Simulation summary

formula & space group & system & functional & remark & result & lab value \\
\hline
Sr$_{2}$Ca$_{2}$Bi$_{2}$S & I4/mmm, tetragonal & under uniaxial strain of -3% in the [001] direction & HSE06 hybrid DFT & - & cell length a 5.252 Å; c-axis lattice parameter 16.89 Å; density 5.027 g/cc; nearest-neighbor distance averaged over all atoms 2.908 Å; shortest bond length from Bi to its first coordination sphere 3.290 Å; longest Bi bond length in the first coordination shell 3.787 Å & - \\
TiAu$_{3}$In$_{2}$ & P4/mmm, tetragonal & - & MACE-MPA-0 (machine-learned potential) & - & bulk modulus K 79 GPa & - \\
YIn$_{2}$GaN$_{4}$ & Pmm2, orthorhombic & - & RPA@r2SCAN & - & ΔE$_{f}$ -0.50 eV/atom & - \\
RbAu3S2 & P-3m1 & - & r2SCAN meta-GGA & - & direction-averaged hole mass m$_{h}$ (harmonic mean) 0.496 m0 & - \\
Be$_{4}$Te$_{3}$Se & Amm2, orthorhombic & (010)-plane biaxial strain: +2% & r2SCAN meta-GGA & - & calculated band gap 2.10 eV & - \\
PtZn$_{2}$Al & P6$_{3}$/mmc, hexagonal & - & HSE06 hybrid DFT & - & calculated band gap 0.00 eV & - \\
Rb$_{3}$LuBrCl$_{5}$ & P1, triclinic & - & DFT (PBEsol) & - & ΔE$_{f}$ -2.13 eV/atom & - \\
Li$_{2}$MgGeSe$_{2}$S$_{2}$ & C2, monoclinic & - & B3PW91 & - & calculated band gap 3.81 eV & - \\
AgAuAl$_{2}$S$_{4}$ & I$\bar{4}$, tetragonal & - & rSCAN & - & volume per atom 20.9 A^3/atom & - \\
YCd$_{2}$SbO$_{6}$ & R3, rhombohedral & +2.25% [0001]/[11$\bar{2}$0] shear strain & ωB97X & - & calculated band gap 8.46 eV & - \\
BaLaMg$_{2}$ & P4/mmm, tetragonal & - & MS0 & - & ΔE$_{f}$ -0.03 eV/atom & - \\
K$_{4}$Na$_{2}$PAs & P$\bar{6}$m2, hexagonal & using the K$_{4}$Na$_{2}$PSb cell parameters & HSE06 hybrid DFT & - & lowest optical phonon frequency at Γ (imaginary shown as negative) 59.62 cm^-1 & - \\
Mg2ZnO3 & P-6m2 & +2% biaxial strain in the (0001) plane & r2SCAN meta-GGA & - & volume per atom 11.4 A^3/atom & - \\
MgCdZn$_{3}$O$_{5}$ & R3m, rhombohedral & - & r2SCAN meta-GGA & - & volume per atom 12.6 A^3/atom & - \\
Al$_{3}$PAsSb & C222$_{1}$, orthorhombic & - & r2SCAN meta-GGA & without LO-TO splitting & highest Γ-point phonon frequency 419 cm^-1 & - \\
TaIr2Cu & P4/mmm & - & SCAN & - & volume per atom 13.9 A^3/atom & - \\
magnesiocoulsonite (MgV$_{2}$O$_{4}$) & - & under uniaxial strain of +1.6% in the [001] direction & DFT (PBEsol) & not the ground state & electronic density of states near the Fermi level (within about 0.4 eV) 0.643 states/eV per atom; spin polarization around the Fermi energy 73.72 %; largest local spin magnetic moment μ$_{spin}$ 1.511 Bohr magnetons; strain energy E$_{s}$ 0.813 meV/atom; axial stress under uniaxial loading (tensile positive) 1.497 GPa & MgV2O4 (Fd-3m): ordered moment = 0.47 μB (for V, the component along c, at a low temperature, by neutron diffraction, on a single crystal) \\
anosovite-type tritantalum pentanitride & - & - & r2SCAN meta-GGA & - & ΔE$_{f}$ -1.27 eV/atom & formation enthalpy = -849.8 kJ/mol (powder, high-temperature oxide melt drop solution calorimetry) \\
RbGaF4 & P4/mmm & - & HSE06 hybrid DFT & doubtful: two programs disagree under PBEsol & nearest-neighbor distance averaged over all atoms 2.070 Å; c-axis lattice parameter 6.402 Å & - \\
Ga5As2Sb3 & R3m & - & r2SCAN meta-GGA & - & lowest optical phonon frequency at Γ (imaginary shown as negative) 37.04 cm^-1 & - \\
HfCuZn2 & F-43m & - & TM & - & electronic density of states near the Fermi level (within about 0.2 eV) 0.317 states/eV per atom; avg. Fermi velocity v$_{F}$ 7.322 10⁵ m/s & - \\
V$_{2}$O$_{5}$ (divanadium pentoxide) & P$\bar{1}$, triclinic & under uniaxial strain of -1% in the [100] direction & rVV10 & - & length of lattice vector b 6.632 Å; density 3.297 g/cc; longest O bond length in the first coordination shell 2.025 Å; average strain perpendicular to the loading direction 0.142 % & unstrained V2O5 (Pmmn): density = 3.357 g/cm³ \\
La$_{2}$W$_{4}$SiGe$_{3}$C$_{2}$ & I4mm, tetragonal & under uniaxial strain of +0.8% in the [110] direction & r2SCAN meta-GGA & - & volume per atom 16.9 A^3/atom & - \\
B$_{2}$NP & I$\bar{4}$2d, tetragonal & - & GFN1-xTB (tight binding) & - & bulk modulus K 243 GPa & - \\